Formula	Symmetry	System	expt.	Method	Remark	Atomic volume [Å^3/atom]
AsSbSTe2	R3m	at 3 GPa	-	r²SCAN+rVV10	-	26
NiIrTi2Si2	No. 31	under biaxial strain of -3% in the (100) plane	-	CHGNet 0.3.0 (machine-learned potential)	-	14
AlGa7As8	No. 115	-	-	DFT (PBEsol)	-	23
cubic antiperovskite Ba3NAs	-	uniaxial strain ε = +0.5% along [111]	-	DFT (PBEsol)	doubtful: two programs disagree under PBEsol	31
CrO3	No. 40	-	volume 14.71 Å³/atom (diffraction)	DFT-LDA	-	13
Ti2LuCsO6	No. 38	pressure: 6 GPa	-	SevenNet-l3i5 (machine-learned potential)	-	12
tetragonal Ru2Sr3O7	-	uniaxial strain ε = -2.25% along [110]	unstrained Ru2Sr3O7 (I4/mmm): volume 12.96 Å³/atom (diffraction)	SevenNet-l3i5 (machine-learned potential)	-	13
Zn2CdMgO4	No. 156	under biaxial strain of +2% in the (11-20) plane	-	DFT (PBEsol)	-	13
TaSi2CGe2	No. 156	under biaxial strain of -1.5% in the (0001) plane	-	MACE-MPA-0 (machine-learned potential)	-	17
SiGe	No. 164	under biaxial strain of +2.4% in the (0001) plane	-	GFN1-xTB (tight binding)	-	24
SnTiSr2O6	No. 87	uniaxial strain ε = +0.8% along [001]	-	DFT (PBEsol)	-	13
Ga2B3N4As	R3m	-	-	PBE+D3(BJ)	-	9
Rh3Ir3HfAs4	No. 38	under biaxial strain of +1% in the (100) plane	-	DFT (PBE)	-	16
GeSb2S4	No. 119	-	-	MACE-MPA-0 (machine-learned potential)	-	23
pyrite-type TiO2	No. 205	-	TiO2 (P42/mnm): volume 10.38 Å³/atom (diffraction)	DFT (PBEsol)	-	9
AlTlSb2	No. 115	-	-	vdW-DF-cx	-	34
ZrHf5N6	No. 187	under biaxial strain of -2.4% in the (11-20) plane	-	DFT (PBE)	-	11
β-Sn3N4	No. 176	-	-	r2SCAN meta-GGA	-	17
Pt2Ge	No. 194	pressure: 1.5 GPa	-	DFT (PBEsol)	-	15
TiMg	R-3m	-	-	DFT (PBEsol)	-	19
InCuTb	No. 189	under biaxial strain of -0.75% in the (0001) plane	-	DFT (PBEsol)	-	20
GaSc3YN5	No. 8	-	-	PET-OMAD-S (machine-learned potential)	-	12
Ge2SiN4	No. 160	-	-	PET-OMAD-S (machine-learned potential)	-	9
W4MoN5	Cm	-	-	CHGNet 0.3.0 (machine-learned potential)	-	10